First-principles data

According to PBE+D3(BJ), In₂B₂N₃P in P3m1, #156 (lattice parameters set to Ga₂B₂N₃P values) has a DOS near EF (about ±0.2 eV) of 0.274 states/eV per atom.
At the GGA-PBE level, IrPtNi₂Si₄ in Pm, #6 ((100) biaxial strain, ε = +1%) shows a DOS near EF (about ±0.2 eV) of 0.294 states/eV per atom, an energy relative to the unstrained structure of 2.248 meV per atom and a mean in-plane stress σ∥ (positive = tensile) of 2.700 GPa.
According to GGA-PBE, Ni in Fm-3m has a DOS near EF (about ±0.2 eV) of 1.710 states/eV per atom, a mean Fermi speed of 2.747 10⁵ m/s, a near-EF spin polarization of -79.63 %, a G_VRH of 93.07 GPa, an E_Hill of 241.0 GPa and a C11 of 273.3 GPa. In experiments on Ni (Fm-3m), the shear modulus is 78 GPa (fcc), the Young's modulus is 210 GPa (298 K) and the C11 is 261 GPa.
At the GGA-PBEsol level, Mn₂As in P4/nmm, #129 (uniaxial strain ∥ [110]: -1.2%) shows a DOS near EF (about ±0.2 eV) of 0.634 states/eV per atom, a near-EF spin polarization of -29.86 %, a maximum local spin moment of 2.863 μB, an energy relative to the unstrained structure of 1.598 meV per atom and a uniaxial stress (tension positive) of -2.772 GPa. When unstrained Mn2As (tetragonal, P4/nmm) is measured, the ordered moment is 3.5 μB (for Mn, 290 K, Mn II site).
According to GGA-PBEsol, NaScMn₄As₄ in C2/m, #12 (+2% equibiaxial strain in (010), other strain components zero) has a DOS near EF (about ±0.2 eV) of 0.645 states/eV per atom, a near-EF spin polarization of -21.38 %, a maximum local spin moment of 1.998 μB, an energy relative to the unstrained structure of 7.237 meV per atom and a mean in-plane stress σ∥ (positive = tensile) of 3.513 GPa.
According to GGA-PBE, WSiC₂ in P6₃mc, #186 has a DOS near EF (about ±0.2 eV) of 0.362 states/eV per atom.
At the rev-vdW-DF2 level, WZrS3Se in P3m1 (at 4 GPa) shows a DOS near EF (about ±0.2 eV) of 0.281 states/eV per atom.
According to GGA-PBEsol, Nb4IrCu3 in P4/mmm has a DOS near EF (about ±0.2 eV) of 0.751 states/eV per atom.
At the GGA-PBEsol level, CoCu in Cmmm (at 10 GPa) shows a DOS near EF (about ±0.2 eV) of 1.003 states/eV per atom, a mean Fermi speed of 3.171 10⁵ m/s, a near-EF spin polarization of -65.82 % and a maximum local spin moment of 1.549 μB.
At the GGA-PBEsol level, W₃GeSi₅ in Fmm2, #42 ((001) biaxial strain, ε = +1.5%) (remark: doubtful: the average over energy may be far from the value at the Fermi level itself, and can even change the other way) shows a DOS near EF (about ±0.2 eV) of 0.093 states/eV per atom.
According to GGA-PBEsol, MgAgAs-type LuAuSn has a DOS near EF (about ±0.2 eV) of 0.072 states/eV per atom.
At the GGA-PBEsol level, ZrTaCN in P3m1, #156 ((0001) biaxial strain, ε = -0.5%) shows a DOS near EF (about ±0.2 eV) of 0.224 states/eV per atom and a mean Fermi speed of 5.373 10⁵ m/s.
According to GGA-PBE, HfNb3Si3Ge in Pm (+1% uniaxial strain along [010], other dimensions held) has a DOS near EF (about ±0.2 eV) of 0.580 states/eV per atom, an energy relative to the unstrained structure of 1.194 meV per atom and a uniaxial stress (tension positive) of 2.392 GPa.
According to GGA-PBE, TiN (uniaxial strain ∥ [110]: -0.75%) has a DOS near EF (about ±0.2 eV) of 0.423 states/eV per atom, a mean Fermi speed of 7.022 10⁵ m/s, an energy relative to the unstrained structure of 0.876 meV per atom and a uniaxial stress (tension positive) of -3.347 GPa.
At the GGA-PBE level, NaTl-type LiZn shows a DOS near EF (about ±0.2 eV) of 0.315 states/eV per atom and a mean Fermi speed of 9.963 10⁵ m/s.
According to r²SCAN, TiPtPd₂Si₄ in Pm, #6 (under +6.75% shear between [010] and [001]) (remark: doubtful: it relaxed to a cell whose proportions differ from the given one's by over 8%) has a DOS near EF (about ±0.2 eV) of 0.469 states/eV per atom, an energy relative to the unstrained structure of 13.81 meV per atom and a shearing stress of 4.270 GPa.
At the GGA-PBE level, ScCu2 in I4/mmm (at 2.5 GPa) shows a DOS near EF (about ±0.2 eV) of 0.390 states/eV per atom and a mean Fermi speed of 4.997 10⁵ m/s.
According to PBE+D3(BJ), NaGaS₂ in P6̄m2, #187 (lattice parameters set to InGaS₂ values) has a DOS near EF (about ±0.2 eV) of 0.640 states/eV per atom.
According to GGA-PBE, cubic CrN (remark: not the ground state) has a DOS near EF (about ±0.2 eV) of 1.102 states/eV per atom, a mean Fermi speed of 2.155 10⁵ m/s, a near-EF spin polarization of 73.38 % and a maximum local spin moment of 2.519 μB. Measurements on it find an ordered moment of 2.4 μB (for Cr, in the orthorhombic phase below the Néel point, by neutron diffraction).
According to LDA, InBBi2 in R3m (remark: doubtful) has a DOS near EF (about ±0.2 eV) of 0.493 states/eV per atom.
According to GGA-PBEsol, CoAgInSb in Pmn2₁, #31 has a DOS near EF (about ±0.2 eV) of 0.617 states/eV per atom, a near-EF spin polarization of -18.91 % and a maximum local spin moment of 0.551 μB.
At the RPBE level, Cr3Mn3Ir2 in P-6m2 shows a DOS near EF (about ±0.2 eV) of 1.188 states/eV per atom.
According to GGA-PBEsol, TaP in P63/mmc has a DOS near EF (about ±0.2 eV) of 0.345 states/eV per atom and a mean Fermi speed of 3.702 10⁵ m/s.
At the WC+SOC level, a nanosheet of NbSSe shows a DOS near EF (about ±0.2 eV) of 0.916 states/eV per atom.
At the GGA-PBE level, Pt₆ZnSn in P4/mmm, #123 shows a DOS near EF (about ±0.2 eV) of 0.727 states/eV per atom.
According to rVV10, Ta2W3N5 in P-6m2 (+2.4% biaxial strain in the (0001) plane) has a DOS near EF (about ±0.2 eV) of 0.405 states/eV per atom.
At the GGA-PBEsol level, α-MoB₂ in P6/mmm, #191 shows a DOS near EF (about ±0.2 eV) of 0.482 states/eV per atom and a mean Fermi speed of 6.590 10⁵ m/s.
At the WC level, NiAs-type CrSb ((101̄0) biaxial strain, ε = +2.4%) shows a DOS near EF (about ±0.2 eV) of 0.525 states/eV per atom, a mean Fermi speed of 4.864 10⁵ m/s, a near-EF spin polarization of 33.98 % and a maximum local spin moment of 3.054 μB. As measured, CrSb (P63/mmc) has an ordered moment of 3.2 μB (for Cr, give or take 0.4, at 25 K, by polarised neutron diffraction, on a single crystal).
According to vdW-DF-C09, VS₂ in P3̄m1, #164 has a DOS near EF (about ±0.2 eV) of 0.699 states/eV per atom and a mean Fermi speed of 3.345 10⁵ m/s.
According to r²SCAN, ThSbTe in P4/nmm, #129 has a DOS near EF (about ±0.2 eV) of 0.403 states/eV per atom.
At the rev-vdW-DF2 level, PtSeTe in P3m1, #156 shows a DOS near EF (about ±0.2 eV) of 0.349 states/eV per atom.
At the LAK level, ZrW2MoN4 in P3m1 (+3% uniaxial strain along [11-20], other dimensions held) shows a DOS near EF (about ±0.2 eV) of 0.377 states/eV per atom.